DFT results

According to PET-MAD-S 1.6 (machine-learned potential), tetragonal GaAl2PAs2 in I-4m2, tetragonal has a formation energy from the elements of -0.59 eV/atom. According to PBEsol, 15R-SiC (remark: without LO-TO splitting) has a highest Γ-point phonon frequency of 923 cm⁻¹. Measurements on SiC (R3m) find a highest zone-centre phonon of 965 cm⁻¹ (15R, Raman). According to TPSS, trigonal Cs3SbAsCl9 in P3m1, trigonal has a CBM effective mass of 0.81 m_0. According to rev-vdW-DF2, L21 Ni2MnGa has a magnetization M of 0.98 μ_B/atom. Experimentally, it has a saturation moment per atom of 1 μB (bulk samples). At the LAK level, rhombohedral Sb2PI in R-3m, rhombohedral (external pressure of 4.5 GPa) shows a N(E) within ~0.2 eV of E_F of 0.523 states/eV per atom and an average band velocity magnitude at E_F of 8.433 10⁵ m/s. According to PBE, β-Y2Si2O7 in C2/m, monoclinic (+1.6% axial strain in the [001] direction) has a longest O bond length in the first coordination shell of 1.652 Å and a mean transverse strain ε_trans of -0.522 %. At the rigid-ion Morse (force field) level, tetragonal Sr2TiSnO6 in P4/mmm, tetragonal (+0.5% axial strain in the [100] direction) shows a strain energy of 0.248 meV/atom and a uniaxial stress σ (positive in tension) of 1.232 GPa. According to r2SCAN, B2 NiTi in Pm-3m, cubic has an average volume per atom of 13.4 Å³ per atom. When NiTi (P21/m) is measured, the volume is 13.64 Å³/atom (diffraction). At the HSE06@PBE level, MoSeTe in Pm (+1.6% biaxial strain in the (001) plane) shows a theoretical E_g (direct) of 1.231 eV. According to MS2, La2RuAlO6 in I4/m (+1.5% biaxial strain in the (001) plane) has a N(E) within ~0.2 eV of E_F of 0.296 states/eV per atom, a near-E_F spin polarization of -99.58 % and a max. atomic spin moment m_s of 0.734 μB. At the PBEsol level, monoclinic MgCrSi in C2, monoclinic shows a formation energy from the elements of 0.08 eV/atom. According to PBE, trigonal HfTiSbP in P3m1, trigonal (P3m1 ordered phase, 25% dissimilar pairs) has an average volume per atom of 19.4 Å³ per atom. According to LDA, a 2D sheet of SnHfSSe3 has a workfunction of 6.23 eV. According to PBEsol, orthorhombic LiC in Immm, orthorhombic (+1.5% equibiaxial strain in (001)) (remark: doubtful) has a longest Li bond length in the first coordination shell of 2.538 Å. According to PET-OMat-S (machine-learned potential), orthorhombic SrGa2S4 in Cccm, orthorhombic has a formation energy from the elements of -1.17 eV/atom. According to PBEsol, orthorhombic BaPbTi2O6 in Amm2, orthorhombic has a lowest ω_opt(Γ) (< 0 if imaginary) of 54.04 cm⁻¹, an ε_∞ (isotropic average) of 6.587 and an isotropically averaged refractive index n(λ → ∞) of 2.566.